First-principles data

BiHgCaF [P4/nmm]
functional: BLYP
density of states within about 0.2 eV of the Fermi level: 0.204 states/eV per atom

AgCaGe [P6̄2m], +1.5% (0001) biaxial strain
functional: PBE
density of states within about 0.2 eV of the Fermi level: 0.633 states/eV per atom
energy relative to the unstrained cell: 2.658 meV/atom
mean in-plane stress, positive in tension: 1.219 GPa

MgGeP2 [I-42d], on the lattice of MgSiP2
functional: PBE
remark: without LO-TO splitting
highest zone-center phonon frequency: 402 cm⁻¹

WTiSSe3 [P3m1], +3% biaxial strain in the (0001) plane, other dimensions held
functional: GFN1-xTB (tight binding)
density of states within about 0.2 eV of the Fermi level: 0.325 states/eV per atom
energy relative to the unstrained cell: 16.34 meV/atom
mean in-plane stress, positive in tension: 4.516 GPa

NaSb [P2₁/c], -2.4% (100) biaxial strain
functional: r2SCAN+rVV10
calculated smallest direct gap: 0.805 eV
measured: unstrained NaSb (P21/c): band gap 0.82 eV

ordered SnS₀.₂₅Se₀.₇₅ [Pm]
functional: PBE
remark: doubtful
hole mass (harmonic mean over directions): 0.279 m_e

MnAl [Pm-3m], on the lattice of MnRh
functional: LDA
mean distance to the nearest neighbour: 2.558 Å
mean distance from the Al site to its 8 nearest neighbours: 2.558 Å

TiS2 [P-3m1], +2.4% uniaxial strain along [1-100]
functional: LDA
mean Fermi velocity: 3.658 10⁵ m/s
energy relative to the unstrained cell: 4.671 meV/atom
uniaxial stress, positive in tension: 3.598 GPa

hexagonal GeSb4Te7 [P-3m1]
functional: r2SCAN+rVV10
calculated band gap: 0.31 eV
measured: GeSb4Te7 (amorphous): optical gap 0.5 eV (film, optical transmission)

KBiO2 [R-3m]
functional: WC
volume: 17.4 Å³ per atom
measured: KBiO2 (C2/c): volume 18.92 Å³/atom (diffraction)

ZrN [Fm-3m], on the lattice of InN
functional: PBE
density of states within about 0.2 eV of the Fermi level: 0.375 states/eV per atom
mean Fermi velocity: 9.366 10⁵ m/s
shear modulus (Hill average): 116.5 GPa
Young's modulus (Hill average): 282.2 GPa
elastic constant C11: 333.4 GPa
elastic constant C12: 77.59 GPa
measured: unstrained ZrN (Fm-3m): C12 88 GPa (295 K, neutron scattering); unstrained ZrN (fcc, Fm-3m): Young's modulus 510 GPa; unstrained ZrN (rock salt, Fm-3m): shear modulus 153 GPa (average shear modulus), C11 471 GPa

ordered Ga₀.₅Al₀.₅As₀.₅Sb₀.₅ [R3m]
functional: PET-OMat-S (machine-learned potential)
remark: without LO-TO splitting
highest zone-center phonon frequency: 353 cm⁻¹

MoV₂HfN₄ [P2/m], -0.8% (001) biaxial strain
functional: LDA
density of states within about 0.2 eV of the Fermi level: 0.390 states/eV per atom

orthorhombic indium(II) sulfide
functional: PBEsol
remark: without LO-TO splitting
highest zone-center phonon frequency: 318 cm⁻¹
measured: highest zone-centre phonon 317.6 cm⁻¹ (single crystal, 300 K, Raman scattering)

HgIn2S4 [P-42m]
functional: HSEsol
calculated band gap: 1.82 eV
measured: HgIn2S4 (spinel, Fd-3m): band gap 2.0 eV (300 K, direct, optical)

2H-carborundum [P6₃mc], -1.5% [0001] uniaxial strain, lateral dimensions fixed
functional: PET-OMAD-S (machine-learned potential)
lowest optical phonon at the zone centre (negative if imaginary): 252.5 cm⁻¹

ordered InGa₀.₅Al₀.₅Se₃ [P6̄m2]
functional: PBE
remark: doubtful: it includes the strain energy of another functional's geometry
formation energy: -0.51 eV per atom

ordered SnS₀.₅Se₁.₅ [P3m1], pressurized to 6 GPa
functional: GW (G0W0 from PBE)
calculated smallest direct gap: 0.814 eV

1T-hafnium(IV) selenide, -3% (0001) biaxial strain
functional: optB88-vdW
lowest optical phonon at the zone centre (negative if imaginary): 88.37 cm⁻¹

TlMo₃Te₃ [P6₃/m], -1% (101̄0) biaxial strain
functional: PW91
calculated band gap: 0.00 eV

ordered Ga₀.₅Al₀.₅N [P3m1]
functional: PBE
lowest optical phonon at the zone centre (negative if imaginary): 182.7 cm⁻¹

γ-silver monoiodide, (001) in-plane biaxial strain of +3%, no out-of-plane cell relaxation
functional: PBEsol+D3
calculated smallest direct gap: 1.190 eV
measured: unstrained AgI (zincblende, F-43m): band gap 2.8 eV

Fe₄Sc₄Ge₇ [Fmmm]
functional: PBE
lattice constant a: 5.178 Å
lattice constant b: 18.99 Å
lattice constant c: 19.02 Å

CaLu₂S₄ [Fd3̄m]
functional: MACE-MPA-0 (machine-learned potential)
volume: 25.8 Å³ per atom
measured: CaLu2S4 (Pnma): volume 22.62 Å³/atom (diffraction)

HfAl₂SrO₆ [R32], pressurized to 12 GPa
functional: optB88-vdW
calculated band gap: 4.01 eV

ordered In₀.₂₅Al₀.₇₅N [P3m1]
functional: PBEsol
lattice constant a: 3.207 Å
lattice constant c: 10.46 Å
density: 4.487 g/cm³
mean distance to the nearest neighbour: 1.914 Å
shortest distance from Al to its first shell of neighbours: 1.873 Å
longest distance from Al to its first shell of neighbours: 1.938 Å

Nb₂Hf₅N₇ [C2/m]
functional: PBE
volume: 11.5 Å³ per atom

AlScCu₂O₄ [P3̄m1]
functional: PBE
elastic constant C33: 434.1 GPa
elastic constant C44: 28.43 GPa

PtPdTi₂Si₄ [Pm]
functional: PBEsol
volume: 15.2 Å³ per atom

Hg₆SeTe₅ [Cm]
functional: PBEsol
volume: 33.6 Å³ per atom

ordered Ga₀.₇₅Al₀.₂₅As [Cc]
functional: AM05
calculated band gap: 0.70 eV
measured: Ga0.75Al0.25As (alloy, F-43m): band gap 1.81 eV (film, 300 K, direct, reflectivity)

ordered BeTe₀.₇₅Se₀.₂₅ [P4̄3m]
functional: PBEsol
mean electron effective mass: 0.36 electron masses